Computed values

At the r2SCAN+rVV10 level, ZrHf3Se5Te3 in Pm, monoclinic (-4.5% biaxial strain in the (001) plane) shows a theoretical band gap E_g of 0.0 eV. According to DFT-r2SCAN, K2SeOF4 in Cmcm, orthorhombic has a theoretical band gap E_g of 5.6 eV. According to HSE06@PBE, SnSi3O8 in C2/m, monoclinic (on the lattice of GeSi3O8) has a theoretical band gap E_g of 6.5 eV. At the DFT-PBE level, GaBBi2 in P3m1 shows a theoretical band gap E_g of 0.0 eV. At the DFT-PBE level, orthorhombic ditungsten carbide (-2.4% biaxial strain in the (001) plane) shows a theoretical band gap E_g of 0.0 eV. Experiment gives unstrained W2C (orthorhombic, Pbcn) a band gap of 0 eV (metallic, no gap). According to HSE03, GeSiO4 in Cmmm (+2.4% uniaxial strain along [100], other dimensions held) has a theoretical band gap E_g of 4.2 eV. According to DFT (LDA), SnSi2O6 in C2, monoclinic (-1.5% uniaxial strain along [100]) has a theoretical band gap E_g of 3.1 eV. According to HSEsol, Pb2CdSeTe2 in P-3m1 has a theoretical band gap E_g of 0.6 eV. According to DFT-PBE, ZnMgO2 in P-4m2, tetragonal (-1.2% biaxial strain in the (100) plane) has a theoretical band gap E_g of 1.9 eV. Measurements on ZnMgO2 (alloy, P63mc) find a band gap of 4.5 eV (film). According to revPBE+D3, an atomically thin sheet of Bi2SrSe4 has a theoretical band gap E_g of 1.3 eV. According to PBE0, ZnHgCdS3 in P3m1, trigonal has a theoretical band gap E_g of 2.0 eV. According to PW91, AlInP2 in P-4m2, tetragonal has a theoretical band gap E_g of 1.6 eV. As measured, Al0.5In0.5P (alloy, F-43m) has a smallest direct gap of 2.61 eV (film, 6e+17 carriers per cm³, p-type cladding layer in laser structure, photoreflectance). According to DFT-PBEsol, MnLi2F4 in Cmmm, orthorhombic (+2% biaxial strain in the (001) plane) has a theoretical band gap E_g of 1.8 eV. According to DFT (LDA), MoSnS4 in P-6m2, hexagonal (+1.5% biaxial strain in the (0001) plane) has a theoretical band gap E_g of 0.0 eV. According to PBE0, AlIn5SbAs5 in Pm has a theoretical band gap E_g of 1.2 eV. At the MS2 level, SnGe2SiO8 in C2/m, monoclinic (+1% biaxial strain in the (001) plane) shows a theoretical band gap E_g of 2.0 eV. According to HSE06@PBE, wurtzite SiGe in P63mc has a theoretical band gap E_g of 1.0 eV. In the lab, Si0.5Ge0.5 (alloy, amorphous) shows an optical gap of 1.45 eV (film, hydrogenated a-Si,Ge:H, about 50 at.% Ge, glow discharge, Tauc plot). According to DFT-PBEsol, Ga4PAsSb2 in Pm, monoclinic (-1.2% uniaxial strain along [100]) has a theoretical band gap E_g of 0.2 eV. At the PBE0 level, Na3V6N11 in P4bm shows a theoretical band gap E_g of 2.4 eV. At the PBE0 level, TiSnN2Cl2 in Pmm2, orthorhombic shows a theoretical band gap E_g of 3.1 eV. At the DFT-r2SCAN level, Ni4Nb in I4/m, tetragonal shows a theoretical band gap E_g of 0.0 eV. At the DFT (LDA) level, Zr2SiPb in Pmn21 shows a theoretical band gap E_g of 0.0 eV. At the PBE0@PBE level, beta-Si3N4 in P63/m shows a theoretical band gap E_g of 6.5 eV. Measurements on Si3N4 (amorphous) find a band gap of 5.0 eV (approximate value). At the DFT-r2SCAN level, Al2ScInN4 in P3m1, trigonal shows a theoretical band gap E_g of 2.0 eV. According to DFT-PBE, AlGa2N3 in P3m1, trigonal (+3% biaxial strain in the (0001) plane, other dimensions held) has a theoretical band gap E_g of 1.7 eV. Experimentally, AlGa2N3 (alloy, P63mc) has a band gap of 4.09 eV (film, photoluminescence peak). At the GW (G0W0 from PBE) level, wurtzite tin carbide shows a theoretical band gap E_g of 1.2 eV. At the DFT-PBEsol level, manganese selenide in Cmcm, orthorhombic shows a theoretical band gap E_g of 0.0 eV. In experiments on MnSe (NaCl type, Fm-3m), the band gap is 2.5 eV. At the DFT-PBEsol level, an atomically thin sheet of WTeSe (+0.75% biaxial strain in its plane) shows a theoretical band gap E_g of 1.4 eV. According to RPBE, Na2LiS3 in Amm2 (+1% biaxial strain in the (001) plane) has a theoretical band gap E_g of 0.6 eV. At the SCAN level, SnHfO2S2 in Cmmm, orthorhombic (at 16 GPa) shows a theoretical band gap E_g of 0.0 eV. According to DFT (LDA), BiSbSe3 in R3m, rhombohedral (at 8 GPa) has a theoretical band gap E_g of 0.0 eV. According to PBE0@PBE, NaCsTe in P4/nmm, tetragonal has a theoretical band gap E_g of 3.4 eV.